* CsBrCl2 (#166): PBE0 (remark: without LO-TO splitting) highest-frequency Γ mode without LO–TO splitting 281 cm^-1
* Rb2SnBrI3 (#71): DFT-LDA (remark: without LO-TO splitting) highest-frequency Γ mode without LO–TO splitting 128 cm^-1
* ZrAuCu4 (#216), +1.6% (111) biaxial strain, out-of-plane dimension fixed: EAM (force field) (remark: without LO-TO splitting) highest-frequency Γ mode without LO–TO splitting 341 cm^-1
* Ga3AlNAs3 (#25): r²SCAN (remark: without LO-TO splitting) highest-frequency Γ mode without LO–TO splitting 451 cm^-1
* CdMg3S3Se (Pmm2): WC (remark: without LO-TO splitting) highest-frequency Γ mode without LO–TO splitting 377 cm^-1
* LiInS2 (#166): MACE-MPA-0+D3(BJ) (machine-learned potential) (remark: without LO-TO splitting) highest-frequency Γ mode without LO–TO splitting 306 cm^-1 [measured: LiInS2 (Pna21): highest zone-centre phonon 400.4 cm⁻¹ (single crystal, polarized infrared reflectivity fit)]
* zinc-blende BeSe, ε_biax = +2.4% in the (111) plane: GGA-PBEsol (remark: without LO-TO splitting) highest-frequency Γ mode without LO–TO splitting 503 cm^-1 [measured: BeSe (F-43m): highest zone-centre phonon 501 cm⁻¹ (film, Raman scattering)]
* Ca2ZnAsSb (#36): GGA-PBEsol (remark: without LO-TO splitting) highest-frequency Γ mode without LO–TO splitting 235 cm^-1
* Ag6As2O6SeS (#146): GGA-PBEsol (remark: without LO-TO splitting) highest-frequency Γ mode without LO–TO splitting 1009 cm^-1
* MgAl2Se4 (#121), ε_biax = -1.5% in the (001) plane: DFT-LDA (remark: without LO-TO splitting) highest-frequency Γ mode without LO–TO splitting 427 cm^-1
* hexagonal ZrO, [1-100] axis strained uniaxially by -0.8%: GGA-PBEsol (remark: without LO-TO splitting) highest-frequency Γ mode without LO–TO splitting 540 cm^-1
* B5N4Sb (#82): PET-MAD-S 1.6+D3(BJ) (machine-learned potential) (remark: without LO-TO splitting) highest-frequency Γ mode without LO–TO splitting 1029 cm^-1
* MgIn2SnAs4 (#121): GGA-PBEsol (remark: without LO-TO splitting) highest-frequency Γ mode without LO–TO splitting 287 cm^-1
* In2Al2PAs3 (#115), +2% (110) biaxial strain, out-of-plane dimension fixed: PBEsol+D4 (remark: without LO-TO splitting) highest-frequency Γ mode without LO–TO splitting 360 cm^-1
* In3Al4P4As3 (R3m), at 2 GPa: r²SCAN (remark: without LO-TO splitting) highest-frequency Γ mode without LO–TO splitting 466 cm^-1
* Co2RuSi2 (#139): PET-OMat-S (machine-learned potential) (remark: without LO-TO splitting) highest-frequency Γ mode without LO–TO splitting 517 cm^-1
* SrMnRuP2 (#119): GGA-PBEsol (remark: not the ground state; without LO-TO splitting) highest-frequency Γ mode without LO–TO splitting 414 cm^-1
* YZrF6 (#225), [110] axis strained uniaxially by +1.5%: vdW-DF-cx (remark: without LO-TO splitting) highest-frequency Γ mode without LO–TO splitting 548 cm^-1
* CrRh5 (Cmmm): GGA-PBEsol (remark: without LO-TO splitting) highest-frequency Γ mode without LO–TO splitting 269 cm^-1
* Rb2LiIrF6 (#225): GGA-PBEsol (remark: without LO-TO splitting) highest-frequency Γ mode without LO–TO splitting 542 cm^-1
* MgVI4 (#166): rVV10 (remark: without LO-TO splitting) highest-frequency Γ mode without LO–TO splitting 268 cm^-1
* Pb2Se3 (#166): r2SCAN+rVV10 (remark: without LO-TO splitting) highest-frequency Γ mode without LO–TO splitting 156 cm^-1
* Mg2Nb2Se7 (#12): r²SCAN (remark: without LO-TO splitting) highest-frequency Γ mode without LO–TO splitting 308 cm^-1
* hexagonal Ga2S3, +2% (0001) biaxial strain, out-of-plane dimension fixed: r²SCAN (remark: without LO-TO splitting) highest-frequency Γ mode without LO–TO splitting 401 cm^-1 [measured: unstrained Ga2S3 (Cc): highest zone-centre phonon 411 cm⁻¹ (powder, infrared spectroscopy)]
* BeO (P42/mnm), -1% uniaxial strain along [110]: GGA-PBEsol (remark: without LO-TO splitting) highest-frequency Γ mode without LO–TO splitting 970 cm^-1 [measured: unstrained BeO (bromellite, P63mc): highest zone-centre phonon 1097 cm⁻¹ (Raman)]
* GeTiO4 (Cc), -2% biaxial strain in the (100) plane: SevenNet-0 (machine-learned potential) (remark: without LO-TO splitting) highest-frequency Γ mode without LO–TO splitting 980 cm^-1
* Ti3Pt4 (I4/mmm), -1.6% uniaxial strain along [100]: GGA-PBEsol (remark: without LO-TO splitting) highest-frequency Γ mode without LO–TO splitting 268 cm^-1
* ZnSe (R3m), -1% biaxial strain in the (0001) plane: HSE (remark: without LO-TO splitting) highest-frequency Γ mode without LO–TO splitting 239 cm^-1 [measured: unstrained ZnSe (zincblende, F-43m): highest zone-centre phonon 207 cm⁻¹ (Raman scattering)]
* Cu2Al (#139): r²SCAN (remark: without LO-TO splitting) highest-frequency Γ mode without LO–TO splitting 302 cm^-1
* ScCoFeGe2 (I-4m2), -2.25% biaxial strain in the (001) plane: DFT-LDA (remark: without LO-TO splitting) highest-frequency Γ mode without LO–TO splitting 359 cm^-1
* CaHN (#62): r2SCAN+D4 (remark: without LO-TO splitting) highest-frequency Γ mode without LO–TO splitting 3358 cm^-1
* GaAlB2Sb4 (#25), ε_biax = +3% in the (001) plane: optPBE-vdW (remark: without LO-TO splitting) highest-frequency Γ mode without LO–TO splitting 470 cm^-1